r2SCAN predicts that sillimanite (Al2SiO5) has a volume per atom of 10.4 Å³/atom. When Al2SiO5 (Pnma) is measured, the volume is 10.37 Å³/atom (diffraction). r2SCAN predicts that BaSiSO6 in F-43m has a volume per atom of 10.5 Å³/atom. PBE+D3(BJ) gives Zn2PBr in R3m (-1% (0001) biaxial strain) a volume per atom of 23.0 Å³/atom. rev-vdW-DF2 predicts that Pb2Bi2Se5 in P-3m1 has a volume per atom of 29.1 Å³/atom. revTPSS gives AlB2-type tungsten diboride a volume per atom of 8.7 Å³/atom. In the lab, it shows a volume of 8.03 Å³/atom (diffraction). r2SCAN predicts that YSc2N3 in Immm (P = 8 GPa) has a volume per atom of 12.1 Å³/atom. PBEsol gives MgZnO2 in R-3m a volume per atom of 9.5 Å³/atom. PET-OMat-S (machine-learned potential) predicts that Ti2TaVO8 in Pmm2 has a volume per atom of 18.1 Å³/atom. PBE gives GaAlPSb in Pmm2 a volume per atom of 25.2 Å³/atom. PET-MAD-S 1.6 (machine-learned potential) predicts that Zn2SnSiO6 in R3 (+1% (11-20) biaxial strain) has a volume per atom of 9.9 Å³/atom. PBEsol predicts that Ge2ZnO3 in C2/m has a volume per atom of 13.6 Å³/atom. PET-OMat-S (machine-learned potential) predicts that Zn3As2 in Pn-3m has a volume per atom of 21.2 Å³/atom. Experimentally, it has a volume of 19.61 Å³/atom (diffraction). PBEsol gives CoFe in R-3m a volume per atom of 10.3 Å³/atom. Experimentally, CoFe (Pm-3m) has a volume of 11.66 Å³/atom (diffraction). PBEsol predicts that NiAs-type molybdenum mononitride in P63/mmc (+0.75% (11-20) biaxial strain) has a volume per atom of 9.9 Å³/atom. When unstrained MoN (P63mc) is measured, the volume is 10.01 Å³/atom (diffraction). rigid-ion Morse (force field) predicts that Mg2SnGeO6 in R3 has a volume per atom of 10.7 Å³/atom. PET-OMAD-S (machine-learned potential) gives LiMg2Pt in Fm-3m (-1% (001) biaxial strain) a volume per atom of 16.0 Å³/atom.